Compound & Space group & Case & Method & Remark & Result & expt. \\
\hline
KLuSn2O6 & Amm2 & - & PBE & - & calculated band gap 0.99 eV & - \\
Mg3HgO4 & Cmmm & - & MACE-MPA-0 (machine-learned potential) & - & bulk modulus K 134 GPa & - \\
GeSi2O6 & C2 & biaxially strained by -3% in the (001) plane & PBEsol & - & maximum distance from Si to its first-shell neighbors 1.631 Å; ε_⊥ (normal to the (001) plane) 1.091 % & - \\
Hf4C3N & R-3m & +2.4% biaxial strain in the (11-20) plane, other dimensions held & PBEsol & - & mean density of states in a window of roughly ±0.2 eV centred on E_F 0.158 states/eV per atom; ⟨σ_∥⟩ (tension positive) 13.94 GPa & - \\
Ba2RuTaO6 & Fm-3m & - & vdW-DF-C09 & - & volume 13.1 Å³ per atom & - \\
FePtNi6 & Pmm2 & - & revPBE & - & magnetic moment 0.87 μ_B/atom & - \\
GeTi3O8 & R3m & - & PBEsol & - & electron band mass 1.27 m₀ & - \\
cubic diamond (carbon) & - & - & PBE & - & volume 5.7 Å³ per atom & volume 5.67 Å³/atom (323 K, diffraction) \\
Mg4SSeTe2 & P3m1 & - & r2SCAN & - & ΔH_f -1.27 eV atom⁻¹ & - \\
TaW & Amm2 & - & MACE-MPA-0 (machine-learned potential) & - & ΔH_f -0.08 eV atom⁻¹ & - \\
W2Mo2Se7Te & Pm & biaxially strained by -0.75% in the (100) plane & HSE06@PBE & - & calculated band gap 1.34 eV & - \\
Ga4S3Se3 & P2/m & - & PBE+D3(BJ) & - & volume 20.4 Å³ per atom & - \\
RbInVO4 & Imm2 & - & r2SCAN & - & magnetic moment 0.00 μ_B/atom & - \\
AlB2As3 & P-3m1 & - & LDA & doubtful: it includes the strain energy of another functional's geometry & ΔH_f 0.21 eV atom⁻¹ & - \\
Pb2Sn2Se3S & I4/mmm & P = 2 GPa & HSE06 & - & calculated band gap 0.00 eV & - \\
h-boron nitride & - & P = 0.5 GPa & GW (G₀W₀@PBE) & - & calculated lowest direct band-gap energy E_dir 4.873 eV & BN (hexagonal (layered), P63/mmc): smallest direct gap 6.42 eV (film, 300 K, photocurrent excitation spectroscopy) \\
Ti2SiGeO8 & Immm & biaxially strained by +1.5% in the (001) plane & r2SCAN & doubtful & E_strain 9.517 meV atom⁻¹ & - \\
RuCu & R-3m & - & r2SCAN & doubtful: it includes the strain energy of another functional's geometry & ΔH_f 0.31 eV atom⁻¹ & - \\
Tl2CdSnTe4 & I-42m & +1.5% [110] uniaxial strain, lateral dimensions fixed & PBE0@PBE & - & calculated lowest direct band-gap energy E_dir 1.727 eV & - \\
In4PSb3 & P3m1 & using the In4AsSb3 cell parameters & SCAN & - & mean density of states in a window of roughly ±0.2 eV centred on E_F 0.045 states/eV per atom & - \\
Co2AlNi & P-6m2 & - & MACE-MPA-0 (machine-learned potential) & - & volume 11.6 Å³ per atom & - \\
Sr2ZrSnS6 & P-3m1 & P = 4.5 GPa & PET-OMat-S (machine-learned potential) & - & volume 23.0 Å³ per atom & - \\
W3MoSe4Te4 & Pmm2 & biaxially strained by +1.5% in the (010) plane & PBE+D3(BJ) & - & directionally averaged hole effective mass (harmonic mean) 1.045 m₀; E_strain 5.423 meV atom⁻¹; ⟨σ_∥⟩ (tension positive) 2.614 GPa & - \\
LiCuS & P63/mmc & - & PBE & - & directionally averaged hole effective mass (harmonic mean) 0.286 m₀ & - \\